DFT results

1. Ti2Cu3 (P4/nmm): r2SCAN+rVV10 median-to-maximum ratio of the plasma frequencies along the three principal axes 1, fraction of incident solar radiation absorbed by a flat surface 46 %, T_vis (daylight, 10 nm thick film) 21 %, Q_LSP (−ε′/ε″) at 1550 nm 0.00, power reflection coefficient at 1550 nm 55 %, absolute reflectance anisotropy between polarizations at 1550 nm 4 points
2. zirconium ruthenium boride ZrRu3B (Pm-3m): r²SCAN bulk elastic modulus 252 GPa
3. CsCl-type IrAl: Ziman's formula (on r2SCAN's electron-phonon coupling, with PBEsol's spin-orbit correction) d ln ρ_e-ph/dT at T = 300 K (r2SCAN, SOC-corrected where applicable) 0.381 % per K
4. smithsonite (ZnCO3) (R-3c): HSE calculated E_g (direct) 6.72 eV
5. zirconium titanium nitride Zr2TiN (Immm): r2SCAN with the coupling to phonons Sommerfeld constant from r2SCAN with any spin-orbit coupling correction included 7.53 mJ/(mol K²)
6. BeCdGe2As4 (I-4): r2SCAN+rVV10 magnetic moment per atom 0.00 μB per atom
7. orthorhombic MgSiN2 (Pna21): r²SCAN bulk elastic modulus 186 GPa; vs expt.: bulk modulus 184 GPa (powder)
8. magnesium zinc sulfide MgZn3S4 (P3m1): HSE calculated electronic band gap 3.55 eV; vs expt.: Zn0.75Mg0.25S (alloy, P63mc): band gap 3.95 eV (film, 300 K, optical transmission)